DFT results

Formula  Space group  observed  Theory  Atomic volume [Å³/atom]
CsBaAu3  Pmma  -  r2SCAN  32
Ag₁₁GaMoAs₃Se₁₆  Pm  -  r2SCAN+rVV10  25
hexagonal InGaO₃  P6₃/mmc  volume = 11.42 Å³/atom (diffraction)  r2SCAN  12
(N2O)(CF4)2(PF5)5  Cm  -  r2SCAN+rVV10  13
MgSi2O5  P2/c  -  r2SCAN  12
6H-aluminum nitride  -  -  r2SCAN  10
Bi2TeO6  Cmce  -  r2SCAN  13
Ta4Pb  P4/nmm  -  r2SCAN  21
thallium copper scandium sulfide (Tl₅Cu₄Sc₁₀S₂₀)  P2/m  -  r2SCAN+rVV10  21
copper nickel telluride (Cu₁₄Ni₂Te₁₅)  Pm  -  r2SCAN  24
gold thorium nitride (AuThN)  P4/nmm  -  r2SCAN  20
CuAs2O4  P42/mbc  volume = 14.69 Å³/atom (diffraction)  r2SCAN+U  15
Ca₄CuAsS₃  P6₃/mmc  -  r2SCANh  22
CdPtO2(OH)2  P21/c  -  r2SCAN+rVV10  9
Bi₂Se₂S  Pnma  -  r2SCAN+rVV10  27
MnGa3Nb11WO36  P1  -  r2SCAN  12
Zr₅Mo₂Si₂C₆  P6₃/mmc  -  r2SCAN  13
intermetallic CuAg₁₇Zn₁₂Al₆  Pm  -  PBEsol  15
Na₂CdSiSe₄  C2  -  HSE06+D3  24
cerium uranium oxide (Ce₆UO₁₂)  R3̄  -  r2SCAN  16
Cu₂MgGeSe₄  I4̄  -  r2SCAN+rVV10  22
MoReP2  Pmc21  -  revTPSS  14
double perovskite Sr₂CoNbO₆  Fm3̄m  -  r2SCAN  12
zinc nickel fluoride (ZnNiF₆)  R3̄  -  r2SCAN+rVV10  11
EuSiN₂  P2₁/c  -  r2SCAN  13
indium aluminum phosphide (InAlP₂)  Pmn2₁  -  HSE06  23
intermetallic Ba₃MgIr₂  Cmcm  -  r2SCAN+rVV10  33
V₂TeO₇  P2₁2₁2  -  r2SCAN  17
copper selenide (Cu₂₇Se₁₆)  Pm  -  r2SCAN  17
β-mercuric chromate  -  -  r2SCAN  15
palladium copper germanide (PdCu₄₇Ge₆)  P1  -  r2SCAN  12
Ba₃SnSeS₃  R3m  -  r2SCAN  33